crystal & symmetry & functional & result & measured \\
\hline
2H delafossite silver aluminum oxide & - & HSE & lattice constant a 2.889 Å; c-axis lattice parameter 12.22 Å; density 6.276 g/cm^3; average nearest-neighbor distance ⟨dNN⟩ 1.966 Å & a = 2.896, c = 12.219 Å (structure determination) \\
GeSi10C & P3m1, #156 & GGA-PBEsol & lowest optical-branch frequency at the BZ center (negative for an imaginary mode) 64.19 cm⁻¹ & - \\
Pd2TaTiSi2 & Amm2, #38 & GGA-PBEsol & D(E) averaged from about 0.2 eV below to about 0.2 eV above EF 0.704 states/eV per atom; polycrystalline shear modulus in the Voigt-Reuss-Hill approximation 37.65 GPa; Young's modulus E in the Hill approximation 105.2 GPa; Poisson's ratio from the Hill-averaged bulk and shear moduli 0.397; polycrystalline P-wave velocity 4.878 km s⁻¹; transverse elastic wave velocity in the polycrystal 2.017 km s⁻¹ & - \\
Al3AgRu4Ti2 & P4mm, #99 & HSE & D(E) averaged from about 0.2 eV below to about 0.2 eV above EF 0.271 states/eV per atom & - \\